- YAgPoO in P4/nmm: r²SCAN net magnetic moment μ 0.0 μ_B/atom
- Cs2La3Ga5Si4 in C2/m: r2SCAN+rVV10 Wulff-shape surface energy Σγ_hkl A_hkl/ΣA_hkl 0.24 J/m2, percentage area of the main crystallographic form in the equilibrium habit 78 %, flatness of the equilibrium crystal shape 6.61, degree of elongation of the equilibrium particle shape 1.02, particle sphericity from the Wulff construction 0.53, ΔEf (5 nm particle) -0.409 eV atom⁻¹
- CsRbSiTe3 in P2_1/c: r2SCAN+rVV10 bulk modulus B0 12 GPa
- BiMg6RhSn10O30(001) surface in Cm: r²SCAN γ_surf 1.1 J/m2
- PtSnGe2As4(102) surface in I-42m: r2SCAN+rVV10 γ_surf 0.5 J/m2
- Cs2Au in P-3m1: r2SCAN+rVV10 (remark: the magnetic order is undecided) max. atomic moment 0.02 μB, volume magnetization μ0M 0.03 T, magnitude of the spin polarization at the Fermi level 13 %
- HfAuIn(100) surface in F-43m: GGA-PBEsol γ_surf 1.9 J/m2
- Sr3Nb2O7 in I4/mmm: r2SCAN+rVV10 surface energy of the most stable facet and termination 0.91 J/m2, WF of the most easily formed facet in its most stable termination 2.20 eV
- Hf3Ni7 in P-1: r²SCAN density 11.82 g/cc, energy relative to the most stable decomposition products 39 meV atom⁻¹, cohesive energy per atom 5.63 eV atom⁻¹, total density of states (TDOS) at EF 0.60 per eV per atom
- BiCoO3 (bismuth cobaltate) in P2_1/m: r2SCAN+U density 8.47 g/cc, energy relative to the most stable decomposition products 22 meV atom⁻¹
- ScVCo2Bi2 in I-42d: HSE calculated Eg 1.2 eV
- BaCe2O4(023) surface in Cmcm: r²SCAN γ_surf 0.8 J/m2
- WCoB in Pnma: r2SCAN+rVV10 shear modulus 219 GPa, Young's modulus 547 GPa
- Ba3W2O9 in R-3c: TASK calculated Eg^dir − Eg (TASK) 0.05 eV
- CaPbS2 in Cmmm: a search for surface states (r2SCAN+rVV10) (remark: may differ on a face or cut of like energy) calculated extension of empty surface states into the gap from the conduction band edge 0.04 eV, calculated extent of occupied surface states into the band gap 0.00 eV, calculated energy range of the band gap covered by surface states 0.04 eV
- tetragonal TlInTe2 in I4/mcm: r2SCAN+rVV10 atomic volume 33 Å³ per atom [expt.: volume = 32.38 Å³/atom (diffraction)]
- Na3Dy4Cu24BeO32 in R3: r2SCAN+U (remark: 4f levels left out) calculated Eg 0.1 eV
- BaAl2HfO6 in C2: HSE calculated smallest valence-to-conduction band separation at the same k-point 6.18 eV
- Ba2AuO3 in Cmcm, neutral O monovacancy (VO), μ_O at the O-rich limit: r2SCAN+rVV10 defect formation energy 2.5 eV
- β-Gd2B4O9: r²SCAN max. atomic moment 6.88 μB, volume magnetization μ0M 0.00 T, energy of the lowest non-ferromagnetic order relative to the ferromagnetic state -1 meV per magnetic atom
- Hg2Al4GeSiAs8 in Pm: r2SCAN with spin-orbit coupling r2SCAN spin splitting at the conduction band minimum 0.000 meV, r²SCAN linear spin-splitting constant α_CBM 0.11 eV Å, Rashba character of the spin texture around the conduction band minimum in r²SCAN 66 %, r²SCAN single-axis weight of the spin polarisation at the bottom of the conduction band 78 %, overall weight of one spin axis in the CB-edge spin texture with the r2SCAN meta-GGA 78 %, valley splitting Δv of the valence band edge at the r²SCAN level 0.000 meV
- Ba3Lu4O9 in R32: r²SCAN shear modulus 58 GPa, Young's modulus 150 GPa
- TiNiAl2 in Cmcm: r2SCAN+rVV10 (remark: the magnetic order is undecided) max. atomic moment 0.33 μB, volume magnetization μ0M 0.00 T, magnitude of the spin polarization at the Fermi level 0.00 %, energy of the lowest non-ferromagnetic order relative to the ferromagnetic state -6 meV per magnetic atom
- Na2Ca(O2)2 in P2_1/c: HSE calculated Eg 4.3 eV
- CdF2 in P42/mnm: r²SCAN EST(h⁺) 0.62 eV, single-particle level of the hole polaron measured from the VBM 1.80 eV
- NiSiP in F-43m: r²SCAN heat of formation -0.1 eV atom⁻¹
- scheelite-type calcium wolframate: HSE calculated smallest valence-to-conduction band separation at the same k-point 5.71 eV
- Zr4Ru7As6 in Im-3m, interstitial He atom (He_i): revTPSS He-induced change in net cell magnetic moment (one atom added) 0.00 μB
- Sr3SiO5 (strontium oxyorthosilicate) in P4/ncc, wavelength: 405: HSE06 with independent particles linear absorption coefficient at a wavelength of 405 nm from HSE06 hybrid-functional bands 0 per μm, electronic dielectric constant ε∞ (HSE06, IPA) 3.01, Vd (HSE06 bands) 56.5
- CsCaMgBiTe in Pnma: HSE06+D3 net magnetic moment μ 0.0 μ_B/atom
- La3Cr2N6 in I4/mmm: r²SCAN density 6.77 g/cc, energy relative to the most stable decomposition products 111 meV atom⁻¹, cohesive energy per atom 5.51 eV atom⁻¹, total density of states (TDOS) at EF 0.37 per eV per atom
- Ca7Pb2Ge7F48 in R3: DD-RSH-CAM with spin-orbit coupling calculated Eg 8.1 eV